Computed values

Formula & Space group & Case & Functional & Remark & Result & experiment \\
\hline
cubic barium titanium oxide & - & - & rev-vdW-DF2 & - & shear modulus of a randomly oriented polycrystal 114 GPa; E$_{iso}$ 280 GPa; polycrystalline Poisson's ratio ν 0.229; elastic modulus C$_{11}$ 305 GPa; elastic modulus C$_{12}$ 106 GPa; elastic modulus C$_{13}$ 106 GPa & Young's modulus 120 GPa (cubic, ceramic, above Tc), C11 214 GPa (cubic), C12 140 GPa (cubic); BaTiO3 (P4mm): shear modulus 37 GPa (298 K), Poisson's ratio 0.3 (ceramic, poled, 5.55 g/cm3) \\
rock-salt sodium fluoride & - & - & DFT (r2SCAN) & - & elastic modulus C$_{33}$ 122 GPa; elastic modulus C$_{44}$ 29.5 GPa; elastic modulus C$_{66}$ 29.5 GPa & C44 27.94 GPa (single crystal, 300 K) \\
monoclinic gallium(II) telluride & - & on the r2SCAN+rVV10 structure & r2SCAN+rVV10 with independent particles and HSE06's gap & at long wavelengths & n 2.99; birefringence 0.0734 & - \\
wurtzite cadmium(II) selenide & - & - & optB86b-vdW & - & bulk modulus B$_0$ 49 GPa & bulk modulus 53 GPa (wurtzite) \\
cubic zinc(II) selenide & - & - & revPBE & - & enthalpy of formation -0.69 eV atom⁻¹ & formation enthalpy -170.3 kJ/mol \\
Cr23C6 & Fm-3m & - & DFT-PBEsol & - & spin moment of chromium 0.00 μ_B & - \\
Mn3Si & Fm-3m & - & PBE+D3 & - & enthalpy of formation -0.41 eV atom⁻¹ & formation enthalpy -137 kJ/mol, or -0.356 eV/atom (298 K) \\
YFe3 & R-3m & - & DFT-PBE & - & V/N 15.1 Å³ per atom & - \\